DFT results

formula, space group, case, theory, remark, result, measured
SrCaF4, P4/mmm, -, DFT (r2SCAN), -, atomic volume 14.9 Å^3/atom, -
tetragonal LaYCdZn, "P4mm, #99", -, MACE-MPA-0 (machine-learned potential), -, B0 47 GPa, -
CrB-type SrSi, Cmcm, -, DFT (PBEsol), -, E_f -0.52 eV/atom, "formation enthalpy -103.4 kJ/mol (powder, 298 K, Knudsen effusion mass spectrometry and weight loss)"
monoclinic Ba₂AlIn₃Se₄Te₄, "Pm, #6", -, DFT (PBEsol), -, "average electronic part of the relative permittivity 7.474; n_avg (long-wavelength limit, mean over directions) 2.734", -
KCaBN2, I-4m2, -, DFT (PBEsol), -, "lowest zone-center optical phonon frequency (negative if imaginary) 97.15 cm-1; average electronic part of the relative permittivity 3.062; n_avg (long-wavelength limit, mean over directions) 1.750", -
tetragonal MgYPtGe₂, "I4̄m2, #119", -, DFT (r2SCAN), -, E_f -0.83 eV/atom, -
tetragonal LaFe₂In₂B, "P4/mmm, #123", -, PET-OMat-S (machine-learned potential), -, E_f -0.13 eV/atom, -
trigonal HgZn₇S₆Te₂, "P3m1, #156", "biaxial ε∥ = +3%, (0001) plane", DFT (r2SCAN), without LO-TO splitting, top zone-centre optical mode 328 cm-1, -